Simulation summary

Calculations on tetragonal AgNbLa2 (space group P4/nmm) with DFT-r2SCAN yield a volume of 28.4 Å³ per atom. With DFT-PBEsol, we obtain for antifluorite Rh2P a net spin moment of 0.00 Bohr magnetons per atom. With DFT-r2SCAN, we obtain for CaCo2B2N (space group I4/mmm) a volume of 10.3 Å³ per atom. With DFT-r2SCAN, we obtain for ScGaSiO5 (space group P-1) a ρ_calc of 4.30 g cm⁻³, an E_compound − E_competing phases of 57 meV atom⁻¹ and a cohesive energy per atom of 6.18 eV/atom. With r²SCAN+U+rVV10, we obtain for rhombohedral TiPbO3 (space group R-3) a formation energy from the elements of -2.52 eV/atom. Experiment gives TiPbO3 (P4mm) a formation enthalpy of -1194 kJ/mol (298 K, Kubaschewski's thermochemical tables). Calculations on TmCrGe (space group Imma) with DFT-r2SCAN (remark: 4f moments left out) yield a net spin moment of 0.00 Bohr magnetons per atom. With r²SCAN+rVV10, we obtain for trigonal InGeSb (space group P3_1) a ρ_calc of 5.64 g cm⁻³, an E_compound − E_competing phases of 89 meV atom⁻¹, a cohesive energy per atom of 3.21 eV/atom and a D(EF) of 0.01 per eV per atom. Calculations on monoclinic Mn4As3 (space group C2/m) with DFT-r2SCAN yield a ρ_calc of 6.16 g cm⁻³, an E_compound − E_competing phases of 23 meV atom⁻¹, a cohesive energy per atom of 3.49 eV/atom and a D(EF) of 0.28 per eV per atom. Calculations on the (221) surface of Lu3Sc5Ni8 (space group Pm-3m) (no spin) with DFT-r2SCAN yield a γ_surf of 1.58 J/m2. Calculations on tetragonal TiHf4C5 (space group I4/m) with DFT-r2SCAN yield a volume of 12.1 Å³ per atom. Calculations on orthorhombic RuGa2O5 (space group Cmcm) with DFT-r2SCAN yield a theoretical energy band gap of 0.58 eV. Calculations on tetragonal Nb15MnO11 (space group P4/mmm) with DFT-PBEsol yield a net spin moment of 0.00 Bohr magnetons per atom.